Calculated properties

Calculations on Pt (space group Fm-3m) with SCAN yield a volume per atom of 15 Å³/atom. When Pt (Fm-3m) is measured, the volume is 15.08 Å³/atom (diffraction).

Calculations on Ba4BiSb (space group I4mm) (under biaxial strain of -1% in the (001) plane) with PBEsol yield a strain energy of 1.328 meV atom⁻¹ and a mean biaxial stress (tension positive) of -0.443 GPa.

With PBEsol, we obtain for MoAl2B2 (space group Imm2) a theoretical density of 4.603 g/cm³, a mean nearest-neighbor separation of 2.024 Å, a lattice parameter along the a axis of 3.182 Å, a unit cell dimension b of 7.081 Å, a c-axis length of 5.494 Å and a mean distance between the molybdenum site and the 4 closest atoms of 2.301 Å.

Calculations on PbSiC2 (space group P3m1) (ordered P3m1 structure with 38% unlike-atom pairs) with PBE yield a volume per atom of 14 Å³/atom.